Simulation summary

rhombohedral AlInSb$_{2}$ in R3m, Cd incorporated on the In sublattice, on 1 of 7 sublattice sites / r²SCAN / calculated widest band gap in the vicinity of the Fermi level 0.945 eV / calculated E$_{gap}$ (HOMO-LUMO) 0.000 eV
orthorhombic Mo$_{3}$WS$_{8}$ in Pmm2, neutral S vacancy defect (site 4 of 4), 24-atom supercell, referenced to the pure elements / SevenNet-0 (machine-learned potential) (remark: doubtful: it includes the strain energy of another functional's geometry) / ΔE$_{f}$ 2.49 eV
orthorhombic TiZrGe$_{2}$ in Pmma, neutral antisite Ge on the Zr sublattice, 32 atoms/cell / PBE / N(E) within ~0.4 eV of E$_{F}$ 0.579 states/eV per atom
tetragonal Sn$_{2}$GeSiO$_{8}$ in I$\bar{4}$ / PBE / volume per atom 10.8 Å^3/atom
orthorhombic Al$_{2}$GaSb$_{2}$As in Imm2, (100) surface plane, film 6.4 angstroms in thickness / HSE06@PBE / E$_{vac}$ − E$_{CBM}$ 4.57 eV
rhombohedral CdI$_{2}$ (cadmium diiodide) in R$\bar{3}$m, 2D sheet, 1L / PBE+D3(BJ) / ionization potential 6.28 eV
Sn3PtTe8 in P-3m1, (10-10) surface, 7.4 Å film / PBE / E$_{surf}$ 0.23 J/m^2
GaAl3As2P2 in Pm / MS2 / calculated energy gap 1.75 eV
rhombohedral AlGaP$_{2}$ in R3m, (11$\bar{2}$0) surface plane, film 7.7 angstroms in thickness / PBEsol / E$_{vac}$ − E$_{CBM}$ 4.37 eV
tetragonal CdPd$_{5}$Se in P4/mmm, neutral antisite Se on the Cd sublattice, 28 atoms/cell / PBE / mean outward NN displacement Δr around the defect -0.014 angstrom / largest displacement magnitude among host-lattice atoms 0.043 angstrom
hexagonal AlAg in P$\bar{6}$m2, neutral antisite Al on the Ag sublattice, aluminum-rich, 36 atoms/cell / SevenNet-l3i5 (machine-learned potential) / ΔE$_{f}$ 0.14 eV
Mg3Zn5S4Se4 in Pm, neutral Zn vacancy (site 4 of 5), 32-atom cell, from the pure elements / MACE-MPA-0 (machine-learned potential) / ΔE$_{f}$ 3.07 eV
monoclinic PdTa$_{2}$Se$_{6}$ in C2/m, 2D sheet, 2 layers thick / rev-vdW-DF2 / N(E) within ~0.2 eV of E$_{F}$ 0.153 states/eV per atom
NiCu2 in Immm / r²SCAN / E$_{form}$ 0.04 eV/atom
tetragonal HfZrO$_{4}$ (hafnium zirconate) in P$\bar{4}$m2, neutral Zr vacancy defect, 48 atoms/cell / PBEsol / total spin magnetic moment of the cell 4 μB / largest local magnetic moment (spin contribution) 0.510 μB
CdHgZr2S6 in R32 / LDA / hole effective mass (harmonic mean over directions) 0.837 m0 / Γ-point frequency of the computational cell's topmost phonon branch 402.2 cm⁻¹
θ-CuAl$_{2}$ / PET-MAD-S 1.6 (machine-learned potential) / volume per atom 14.5 Å^3/atom; vs expt.: volume = 14.96 Å³/atom (diffraction)
NiSi (nickel monosilicide), thin film exposing the (001) face, ~11 Å thick, outermost Ni replaced by Pt / LDA / N(E) within ~0.2 eV of E$_{F}$ 0.327 states/eV per atom
orthorhombic SnGeO$_{4}$ in Cmmm, (010) surface plane, film 13.1 angstroms in thickness / PBEsol / ionization potential 7.47 eV
InSb (indium monoantimonide), thin film exposing the (110) face, with a thickness of about 9 Å / HSE06@PBE / calculated E$_{g}$ (direct) 1.156 eV
PbSnSeTe in R3m, (11-20) surface, 4.5 Å film / LDA / ionization potential 4.86 eV
berndtite (stannic sulfide) in P$\bar{3}$m1, 2D sheet, 2 layers thick / optB88-vdW / cleaving energy 0.39 J/m^2
rhombohedral Al$_{4}$GaPSb$_{4}$ in R3m, Ge incorporated on the Al sublattice (site 2 of 4), on 1 of 16 sublattice sites / PBEsol (remark: doubtful: the moment doesn't fit the electron count, so bands are partly filled on this k-mesh) / total spin magnetic moment of the cell 0.558 μB / largest local magnetic moment (spin contribution) 0.082 μB
Bi2Sb2TeSe5, sheet / PBEsol / mean nearest-neighbour distance 2.860 angstrom / geometric thickness (center to center of the outermost atoms) 7.191 angstrom / a-axis length 4.093 angstrom / unit-cell parameter b 7.090 angstrom / mean interatomic distance between tellurium and its 3 nearest neighbouring atoms 3.090 angstrom / mean interatomic distance between selenium and its 3 nearest neighbouring atoms 2.860 angstrom